Simulation summary

[HSE06@PBE] K3Na2Cl5 (Immm), +1% uniaxial strain along [010]: calculated E_gap = 6.38 eV
[DFT-PBE] trigonal InAl2P3 (P3m1), applied [0001]–[1-100] shear of +1.2%: calculated E_gap = 1.31 eV
[PBE0] zinc blende gallium(III) antimonide: calculated E_gap = 0.93 eV [experiment: band gap = 0.7 eV (cubic, 300 K)]
[DFT (r2SCAN)] InCu7O4 (C2/m), +1.5% biaxial strain in the (001) plane: calculated E_gap = 0.59 eV
[PBE0@PBE] wurtzite aluminium nitride, biaxial ε_∥ = +1%, (0001) plane: calculated E_gap = 6.02 eV [experiment: unstrained AlN (adamantine, P63mc): band gap = 6.2 eV (300 K)]
[HSE06@PBE] rhombohedral YLuSe2F2 (R-3m): calculated E_gap = 2.78 eV
[DFT-PBEsol] cubic HfZr3Se8 (P-43m): calculated E_gap = 0.43 eV
[HSE06@PBE] monoclinic AlBN2 (Pm), biaxial ε_∥ = +2.4%, (001) plane: calculated E_gap = 2.91 eV
[PBE0@PBE] trigonal lanthanum lutetium oxide (LaLuO3) (P3m1), pressurized to 8 GPa: calculated E_gap = 6.80 eV [experiment: LaLuO3 (Pnma): optical gap = 5.6 eV (at an unstated temperature, on a single crystal)]
[DFT (r2SCAN)] cubic SiGe7 (P-43m), +1.6% equibiaxial strain in (111), other strain components zero (remark: doubtful: the gap is so narrow that the bands may be crossed or inverted): calculated E_gap = 0.14 eV
[DFT (LDA)] VNCl (Cmmm), at 4 GPa: calculated E_gap = 0.00 eV
[GFN1-xTB (tight binding)] trigonal W3MoS4Se4 (P3m1), biaxial ε_∥ = -3%, (0001) plane: calculated E_gap = 0.91 eV
[GW (G₀W₀@PBE)] trigonal ZrSSe (P3m1): calculated E_gap = 1.12 eV [experiment: ZrSSe (alloy, P-3m1): band gap = 1.32 eV (optical absorption)]
[hybrid DFT (HSE06)] WCrO6, isolated sheet: calculated E_gap = 2.09 eV
[DFT (r2SCAN)] zinc blende beryllium selenide: calculated E_gap = 3.13 eV [experiment: band gap = 4.0 eV]
[mBJ] AgSrLaTeO6 (F-43m): calculated E_gap = 0.15 eV
[HSEsol] olivine-type lithium magnesium orthophosphate, with the lattice vectors of LiMnPO4: calculated E_gap = 7.00 eV
[hybrid DFT (HSE06)] orthorhombic AlPb2NbO6 (Amm2), Amm2-ordered, unlike-pair fraction 67%: calculated E_gap = 3.15 eV
[hybrid DFT (HSE06)] tetragonal YPb2NbO6 (P4/mmm), with the lattice vectors of ScPb2NbO6: calculated E_gap = 2.11 eV
[LAK] orthorhombic TaNbAs2 (Imm2), biaxial ε_∥ = +0.8%, (100) plane: calculated E_gap = 0.00 eV
[GW (G₀W₀@PBE)] zinc blende indium(III) phosphide: calculated E_gap = 0.90 eV [experiment: band gap = 1.35 eV (cubic (-43m))]
[r2SCAN+D3(BJ)] monoclinic MgSnO2 (P21/m): calculated E_gap = 2.02 eV
[DFT (r2SCAN)] B20 manganese silicide, [111] axis strained uniaxially by +1.6%: calculated E_gap = 0.00 eV [experiment: unstrained MnSi (P213): band gap = 0 eV (a metal, no gap)]
[GLLB-SC] Ga3P2As (P3m1), +0.8% biaxial strain in the (0001) plane: calculated E_gap = 1.95 eV
[DFT-PBEsol] wurtzite ZnTe (P63mc), +1% biaxial strain in the (0001) plane, other dimensions held: calculated E_gap = 0.98 eV [experiment: ZnTe (P63mc): band gap = 2.3 eV (nanostructure, micro-photoluminescence of single nanowires at room temperature)]
[hybrid DFT (HSE06)] tetragonal Cu2ZnPbS4 (I-4): calculated E_gap = 0.00 eV
[DFT (r2SCAN)] orthorhombic HgCd3S2Se2 (Pmm2), with the lattice vectors of HgZn3S2Se2: calculated E_gap = 1.04 eV
[PBE+D3(BJ)] rhombohedral Mg2GeSiO6 (R3), biaxial ε_∥ = +1%, (0001) plane: calculated E_gap = 4.36 eV
[hybrid DFT (HSE06)] Hf3ZrO8 (Pmm2): calculated E_gap = 6.07 eV
[optB88-vdW] orthorhombic W3MoSe8 (Pmm2), biaxial ε_∥ = +3%, (010) plane: calculated E_gap = 0.62 eV
[HSE06@PBE] Mg2Cd3Zn3O8 (P3m1): calculated E_gap = 1.69 eV
[DFT-PBEsol] tetragonal TlS (I4/mcm), at 4 GPa: calculated E_gap = 0.00 eV [experiment: TlS (I4/mcm) at ambient pressure: band gap = 0.9 eV]